DFT results

Ir3Rh15Al16Ga2 in C2/m, monoclinic, dopants close together by r²SCAN => shortest distance between the two Ga atoms 2.988 Å
Hf2WSi2 in P4/mbm by OFR2 => formation energy -0.7 eV per atom
SrMg2PtGe in I4mm by PET-MAD-S 1.6 (machine-learned potential) => elastic constant C44 27.31 GPa, Poisson's ratio (Hill average) 0.295, longitudinal speed of sound in a polycrystal 4.045 km/s, transverse speed of sound in a polycrystal 2.180 km/s, elastic Debye temperature 256.7 K
CoPt2Cu(100) slab in I4/mmm, tetragonal, thickness t = 3.8 Å by r²SCAN => work function 5.2 eV
CuCd2InSe4(010) slab in Cm, monoclinic, thickness t = 4.2 Å by HISS => computed band gap 2.6 eV; vs measured: bulk CuCd2InSe4 (alloy, F-43m): band gap = 1.05 eV
InFeTa2O8 in Cm, monoclinic by LAK => magnetic moment 0.4 μB per atom
MgAu2Sn(110) slab in Fm-3m, cubic, thickness t = 4.8 Å by HSE06 => work function 4.1 eV
SrCd2Ge2 in I4/mmm, tetragonal, neutral C interstitial defect (C_{i}), 25-atom host supercell, chemical potentials taken from the elemental phases by PBEsol => formation energy 2.9 eV
KLi2SbSe4 in I-42m, (100) surface, 7.0 Å film by HSE06 => computed band gap 2.8 eV
Fr2MgS2 in Ibam, orthorhombic, substitutional Te on the S site (TeS), sublattice concentration 1/12 by PET-MAD-S 1.6+D3(BJ) (machine-learned potential) => substitution energy 0.8 eV
Sc4In2O(001) slab in I4/mmm, tetragonal, thickness t = 22.6 Å by v2-sregTM => density of states within about 0.2 eV of the Fermi level 0.530 states/eV per atom
Mg2NiSi(11-20) slab in P63/mmc, hexagonal, thickness t = 8.2 Å by HISS (remark: doubtful) => work function 4.1 eV